| Formula | Symmetry | Case | Method | Remark | Result | experiment |
|---|---|---|---|---|---|---|
| orthorhombic Fe$_{3}$CoNi$_{8}$ | No. 47 | under biaxial strain of -1.5% in the (100) plane | DFT-PBEsol | - | density of states within about 0.4 eV of the Fermi level 0.839 states/eV per atom; spin polarisation near the Fermi level -53.75 %; largest spin moment on one atom 2.787 μB; energy relative to the unstrained cell 4.671 meV/atom; mean in-plane stress, positive in tension -4.829 GPa | - |
| WTiO4 | P21/c | - | MACE-MPA-0 (machine-learned potential) | - | bulk modulus 171 GPa | - |
| monoclinic SnHfSiO$_{6}$ | No. 3 | - | DFT-PBEsol | doubtful | hole mass (harmonic mean over directions) 3.663 m_e | - |
| InGaN2 | P-4m2 | +2% uniaxial strain along [110] | DFT-PBEsol | - | mean transverse strain -0.739 % | - |
| trigonal ordered AgCl$_{0.5}$I$_{0.5}$ | No. 156 | - | DFT (LDA) | - | hole mass (harmonic mean over directions) 0.434 m_e | - |
| monoclinic Ta$_{2}$SbVO$_{10}$ | No. 6 | - | DFT-PBEsol | - | electron effective mass 0.83 electron masses | - |
| Ga3AlP3As | Cm | +1.5% uniaxial strain along [010] | HSE06@PBE | - | computed band gap 2.0 eV | - |
| orthorhombic ordered PdGe$_{0.5}$Si$_{0.5}$ | No. 31 | - | DFT (LDA) | - | density of states within about 0.2 eV of the Fermi level 0.260 states/eV per atom | - |
| orthorhombic Dy$_{3}$Fe$_{2}$Al$_{6}$ | No. 59 | - | DFT-PBE | - | volume 19 Å³ per atom | - |
| 3C-SiC | F-43m | -1.2% uniaxial strain along [001] | RPBE | - | lowest optical phonon at the zone centre (negative if imaginary) 771.3 cm⁻¹ | - |
| Al4P3As | I-42m | +0.5% biaxial strain in the (001) plane | DFT-PBEsol | - | strain normal to the (001) plane -0.520 % | - |
| monoclinic La$_{2}$Ni$_{3}$Si$_{2}$ | No. 14 | - | DFT-PBE | - | volume 19 Å³ per atom | volume 18.65 Å³/atom (293 K, diffraction) |